First-principles data

Formula	Space group	System	Functional	Volume [Å³ per atom]	experiment
TlBiP₂Se₆	P2₁/c	-	r2SCAN+rVV10	26.7	volume = 26.17 Å³/atom (293 K, diffraction)
TiSn₂	Fddd	-	r2SCAN	20.9	-
CaPtGe₃	I4mm	-	r2SCAN	19.8	-
L21 Co₂VAl	-	-	r2SCAN	11.7	-
ScIrSb	F-43m	-	r2SCAN	20.9	-
ScPd6In8	R-3	-	r2SCAN	20.0	-
CuGeAsS	Pca2₁	-	r2SCAN	20.1	-
La3Rh4P4	Immm	-	r2SCAN	18.6	-
AlSiP	R3m	-	r2SCAN	20.5	-
ZnNi2O4	I41/a	-	r2SCAN	9.8	-
ZrRh₆Ge₄	P-6m2	-	r2SCAN	15.1	-
LiAgGa₂S₄	I-4	-	HSE06	20.9	-
Ba6P3O	Cmc21	-	r2SCAN+rVV10	36.1	-
MnPdO₄	Cmmm	-	r2SCAN	9.9	-
TmMg₁₆Al₁₂	I-43m	-	r2SCAN	19.6	-
Li₄V₃OF₁₁	P1	-	r2SCAN+U	10.5	-
orthorhombic MnNiSi	-	-	r2SCAN	12.0	-
pseudowollastonite-type SrGeO3	C2/c	-	r2SCAN+rVV10	15.8	volume = 15.91 Å³/atom (293 K, diffraction)
Ni₁₁NbO₈(BO₃)₄	Pm	-	r2SCAN+U	9.5	-
NaNb2O4	Imm2	-	r2SCAN	12.9	-
Ba₄BiInO₈	Cmmm	-	HSE06	17.1	-
HfAl₄C₄	P-3m1	-	r2SCAN	11.7	-
BiScSe	P4/nmm	-	r2SCAN	25.6	-
Sr₂PdSn₃	P3m1	spin polarisation off	r2SCAN	30.5	-